According to PET-MAD-S 1.6+D3(BJ) (machine-learned potential), H3CdSI3 (P1, triclinic) has a volume per atom of 28 Å3/atom.
According to HSE, Ga2Al5P7 (R3m, rhombohedral) has a volume per atom of 20 Å3/atom.
According to GGA-PBEsol, Hg2Pb3SnS6 (P3m1) has a volume per atom of 23 Å3/atom.
According to BEEF-vdW, Al6PSb5 (Pmmm) has a volume per atom of 21 Å3/atom.
At the rev-vdW-DF2 level, Hf2ZrSnS8 (P-1, triclinic) (ordered variant in P-1) shows a volume per atom of 23 Å3/atom.
According to GGA-PBEsol, CoNi2 (C2/m, monoclinic) (-1% [010] uniaxial strain) has a volume per atom of 10 Å3/atom.
At the SevenNet-0 (machine-learned potential) level, VS (Pnma) shows a volume per atom of 13 Å3/atom. In the lab, it shows a volume of 14.11 Å³/atom (diffraction).
At the GGA-PBEsol level, ordered Hf0.5Ti0.5ZrO (P1, triclinic) shows a volume per atom of 15 Å3/atom.